{"compound": "GaInAsSb", "space_group": "C2/m", "method": "PET-OMAD-S (machine-learned potential)", "formation energy [eV per atom]": 0.0}
{"compound": "body-centered cubic nickel", "method": "PW91", "density of states within about 0.2 eV of the Fermi level [states/eV per atom]": 1.693, "mean Fermi velocity [10⁵ m/s]": 2.630, "spin polarisation near the Fermi level [%]": -65.58, "largest spin moment on one atom [μB]": 0.579, "measured": "Ni (fcc, Fm-3m): ordered moment 0.6 μB (for Ni, 0 K, neutron diffraction)"}
{"compound": "CaPd2Ge2", "space_group": "I4/mmm", "method": "PBEsol", "formation energy [eV per atom]": -0.7}
{"compound": "Zr2CSn MAX phase", "system": "-0.75% biaxial strain parallel to (0001)", "method": "PBEsol", "density of states within about 0.2 eV of the Fermi level [states/eV per atom]": 0.402, "energy relative to the unstrained cell [meV/atom]": 1.468, "mean in-plane stress, positive in tension [GPa]": -1.729}
{"compound": "zinc(II) oxide (ZnO)", "system": "+1.5% biaxial strain parallel to (0001)", "method": "Tersoff (force field)", "energy relative to the unstrained cell [meV/atom]": 3.652, "mean in-plane stress, positive in tension [GPa]": 3.316}
{"compound": "antiferrodistortive strontium titanium oxide", "method": "r²SCAN0", "theoretical band gap [eV]": 4.5, "measured": "band gap 3.22 eV (perovskite, single crystal, 8 K, photoluminescence)"}
{"compound": "NbZrCN", "space_group": "#123", "system": "[001] axis strained uniaxially by -1.5%", "method": "PBEsol", "lattice constant a [Å]": 3.212, "lattice constant c [Å]": 4.410, "density [g/cm³]": 7.671, "mean distance to the nearest neighbour [Å]": 2.205, "shortest distance from Nb to its first shell of neighbours [Å]": 2.205, "longest distance from Nb to its first shell of neighbours [Å]": 2.271}
{"compound": "HfSc2SrO6", "space_group": "#155", "method": "WC", "remark": "doubtful: it includes the strain energy of another functional's geometry", "formation energy [eV per atom]": -3.5}
{"compound": "ordered Hf0.25Zr0.75O2", "space_group": "#121", "system": "-3.6% biaxial strain parallel to (001)", "method": "PBE", "volume [Å³ per atom]": 11}
{"compound": "B2 RuSc", "system": "8 GPa", "method": "MACE-MPA-0 (machine-learned potential)", "remark": "without LO-TO splitting", "highest zone-center phonon [cm⁻¹]": 183}
{"compound": "AlScGaInO6", "space_group": "#8", "system": "[010] axis strained uniaxially by +3%", "method": "PET-OMat-S (machine-learned potential)", "volume [Å³ per atom]": 12}
{"compound": "B1 indium(III) nitride", "method": "SevenNet-0 (machine-learned potential)", "highest zone-centre vibration of the computed cell [cm⁻¹]": 348.3}